DFT results

| formula | symmetry | case | theory | remark | result | observed |
|---|---|---|---|---|---|---|
| indium(II) sulfide | Pnnm | uniaxially strained by +3% along [100], zero transverse strain | PBEsol | doubtful: it relaxed to a cell whose proportions differ from the given one's by over 8% | computed smallest valence-to-conduction band gap at the same k-point 1.559 eV | unstrained InS (orthorhombic, Pnnm): smallest direct gap = 2.58 eV (single crystal, 10 K, optical absorption) |
| HfSnS4 | C2/m | -1.5% (100) biaxial strain | HSE06+D3 | - | computed smallest valence-to-conduction band gap at the same k-point 1.916 eV; elastic strain energy 5.490 meV atom⁻¹; mean in-plane stress σ∥ (positive = tensile) -2.471 GPa | - |
| InCuSnS3 | Ama2 | - | HSE06 | - | computed smallest valence-to-conduction band gap at the same k-point 1.598 eV | - |
| Al4P3Sb | P-4m2 | constrained to the Al4As3Sb lattice | HSE06 | - | computed smallest valence-to-conduction band gap at the same k-point 1.626 eV | - |
| Sn4GeTe5 | I4 | +1% biaxial strain in the (001) plane | HSE06 | - | computed smallest valence-to-conduction band gap at the same k-point 0.799 eV | - |
| LiNbO3-type MgTiO3 | R3c | +2.25% uniaxial strain along [1-100] | HSE06 | - | computed smallest valence-to-conduction band gap at the same k-point 5.315 eV; directionally averaged hole effective mass (harmonic mean) 2.044 m_e; elastic strain energy 3.967 meV atom⁻¹; σ_uniaxial (tensile > 0) 5.457 GPa | unstrained MgTiO3 (R-3): band gap = 3.7 eV (298 K) |
| gamma-indium(II) selenide | R3m | +1.2% (10-10) biaxial strain | GW (G₀W₀@r2SCAN) | - | computed smallest valence-to-conduction band gap at the same k-point 1.439 eV | unstrained InSe (rhombohedral, R3m): smallest direct gap = 1.35 eV |
| Ba2HgAs2 | Cmc21 | -2.4% biaxial strain in the (001) plane | evGW@r2SCAN | - | computed smallest valence-to-conduction band gap at the same k-point 0.470 eV | - |